Computed values

With TASK, we obtain for Mg2CdBr6 (space group C2/m) (remark: doubtful) a harmonic mean of the directional hole effective masses of 2.904 m₀.

Calculations on Co2CrMn5Mo4 (space group No. 12) with hybrid DFT (HSE06) yield a bulk modulus B of 310 GPa.

Calculations on Ga2Ni4La3 (space group No. 12) (+1.6% biaxial strain in the (100) plane) with MACE-MPA-0 (machine-learned potential) yield an energy relative to the unstrained structure of 3.057 meV/atom and an average in-plane stress (σxx + σyy)/2 (tensile > 0) of 1.551 GPa.

Calculations on Al6Cu3Ag (space group No. 156) with hybrid DFT (HSE06) yield a DOS within ~0.2 eV of EF of 0.217 states/eV per atom.

Calculations on ZnSnCd3Te5 (space group No. 160) with PET-OMat-S (machine-learned potential) yield a lowest Γ-point phonon frequency excluding acoustic modes (imaginary reported as negative) of -32.33 cm^-1.

With mBEEF, we obtain for LuHfN2 (space group R-3m) a ΔEf of -1.9 eV/atom.

Calculations on Sn4Si3 (space group No. 160) (-1% biaxial strain in the (0001) plane) with DFT (r2SCAN) yield a DOS within ~0.4 eV of EF of 0.113 states/eV per atom, an energy relative to the unstrained structure of 2.278 meV/atom and an average in-plane stress (σxx + σyy)/2 (tensile > 0) of -1.295 GPa.

With DFT (PBEsol), we obtain for Ga4B3Sb7 (space group R3) a calculated band gap of 0.5 eV.

Calculations on Ga3N2Sb (space group R32) with hybrid DFT (HSE06) yield a calculated band gap of 1.8 eV.

With HSE12s, we obtain for Zr2Ta3CN4 (space group No. 156) an atomic volume of 11 Å3/atom.

Calculations on CuAg3Br8 (space group No. 166) with DFT (PBEsol) yield a DOS within ~0.4 eV of EF of 0.855 states/eV per atom.

In the lab, Ba2MnP2O8 (P21/c) shows a volume of 14.89 Å³/atom (diffraction). With hybrid DFT (HSE06), we obtain for Ba2MnP2O8 (space group C2/m) an atomic volume of 17 Å3/atom.